Computed values

La2CrIr3P4 [P-4m2] by r2SCAN → relative change in magnetic moment per unit volumetric strain, (dM/M)/(dV/V) 1.20, incompressibility K 156 GPa
Ti3TaNb [C2/m] by r2SCAN → relative change in magnetic moment per unit volumetric strain, (dM/M)/(dV/V) 7.64, incompressibility K 129 GPa
Ti3MnNi2Ga3 [No. 189] by r2SCAN → relative change in magnetic moment per unit volumetric strain, (dM/M)/(dV/V) 6.92, incompressibility K 150 GPa
CaLa4Y2 [R-3m] by r2SCAN → relative change in magnetic moment per unit volumetric strain, (dM/M)/(dV/V) 1.04, incompressibility K 25.5 GPa
YMnFeP2 [No. 119] by r2SCAN → relative change in magnetic moment per unit volumetric strain, (dM/M)/(dV/V) 1.77, incompressibility K 79.6 GPa
CrCoIrAl [No. 216] by r2SCAN → relative change in magnetic moment per unit volumetric strain, (dM/M)/(dV/V) 0.54, incompressibility K 226 GPa
Sc2Zr3Fe2 [No. 12] by r2SCAN → relative change in magnetic moment per unit volumetric strain, (dM/M)/(dV/V) 2.39, incompressibility K 85.9 GPa
NiIr3 [No. 139] by r2SCAN → relative change in magnetic moment per unit volumetric strain, (dM/M)/(dV/V) 3.30, incompressibility K 328 GPa
Co2Si3 [No. 116] by r2SCAN → relative change in magnetic moment per unit volumetric strain, (dM/M)/(dV/V) 6.27, incompressibility K 175 GPa
Ti2VS6 [No. 2] by r²SCAN+rVV10 → relative change in magnetic moment per unit volumetric strain, (dM/M)/(dV/V) 0.13, incompressibility K 32.7 GPa
Ba2HoCu4O8 [Cmmm] by r2SCAN (remark: 4f moments left out) → relative change in magnetic moment per unit volumetric strain, (dM/M)/(dV/V) 0.22, incompressibility K 111 GPa
calcium iridate (CaIrO3) [No. 167] by r2SCAN → relative change in magnetic moment per unit volumetric strain, (dM/M)/(dV/V) 0.05, incompressibility K 188 GPa [lab value: CaIrO3 (Cmcm): bulk modulus 181 GPa (single crystal, single-crystal compression to 8 GPa)]
EuAg [Pnma] by r2SCAN → relative change in magnetic moment per unit volumetric strain, (dM/M)/(dV/V) 0.00, incompressibility K 35.4 GPa
CrNi2Ir [No. 123] by r2SCAN → relative change in magnetic moment per unit volumetric strain, (dM/M)/(dV/V) 2.79, incompressibility K 223 GPa
CaZnF5 [No. 15] by r2SCAN → relative change in magnetic moment per unit volumetric strain, (dM/M)/(dV/V) 0.06, incompressibility K 74.4 GPa
TiCr2Ni9 [No. 123] by r2SCAN → relative change in magnetic moment per unit volumetric strain, (dM/M)/(dV/V) 1.91, incompressibility K 199 GPa
AgPdTeO6 [P-31c] by r2SCAN → relative change in magnetic moment per unit volumetric strain, (dM/M)/(dV/V) -0.02, incompressibility K 106 GPa
ZrNb2Co9 [No. 166] by r2SCAN → relative change in magnetic moment per unit volumetric strain, (dM/M)/(dV/V) 1.15, incompressibility K 177 GPa
RuRh4Pt5 [P4/mmm] by r2SCAN → relative change in magnetic moment per unit volumetric strain, (dM/M)/(dV/V) 20.4, incompressibility K 261 GPa
ordered VSe1.5S0.5 [No. 6] by r²SCAN+rVV10 → relative change in magnetic moment per unit volumetric strain, (dM/M)/(dV/V) 0.38, incompressibility K 36.5 GPa
Y3Ag [No. 123] by r2SCAN → relative change in magnetic moment per unit volumetric strain, (dM/M)/(dV/V) -0.40, incompressibility K 50.3 GPa
Cr5B2P [No. 140] by r2SCAN → relative change in magnetic moment per unit volumetric strain, (dM/M)/(dV/V) 4.42, incompressibility K 183 GPa
Zr2NbAl2 [No. 127] by r2SCAN → relative change in magnetic moment per unit volumetric strain, (dM/M)/(dV/V) 6.61, incompressibility K 116 GPa
Zr2FeAl3 [No. 166] by r2SCAN → relative change in magnetic moment per unit volumetric strain, (dM/M)/(dV/V) 0.99, incompressibility K 122 GPa
Ti4Ni3Ru [No. 123] by r2SCAN → relative change in magnetic moment per unit volumetric strain, (dM/M)/(dV/V) 2.03, incompressibility K 181 GPa
Ti5MoPt4 [P4/mmm] by r2SCAN → relative change in magnetic moment per unit volumetric strain, (dM/M)/(dV/V) 2.53, incompressibility K 196 GPa
V6CuAl5 [No. 71] by r2SCAN → relative change in magnetic moment per unit volumetric strain, (dM/M)/(dV/V) 1.77, incompressibility K 123 GPa
Na5Fe3F14 [P4/mnc] by r²SCAN+U → relative change in magnetic moment per unit volumetric strain, (dM/M)/(dV/V) 0.00, incompressibility K 44.5 GPa
Mn2FeGa [No. 225] by r2SCAN → relative change in magnetic moment per unit volumetric strain, (dM/M)/(dV/V) 0.84, incompressibility K 108 GPa
Ba2Fe11Ge2O22 [P-3m1] by r²SCAN+U → relative change in magnetic moment per unit volumetric strain, (dM/M)/(dV/V) 0.06, incompressibility K 139 GPa
VMnCoGa [No. 215] by r2SCAN → relative change in magnetic moment per unit volumetric strain, (dM/M)/(dV/V) 3.80, incompressibility K 92.6 GPa
Ta3WSeS7 [No. 160] by r²SCAN+rVV10 → relative change in magnetic moment per unit volumetric strain, (dM/M)/(dV/V) 1.80, incompressibility K 39.2 GPa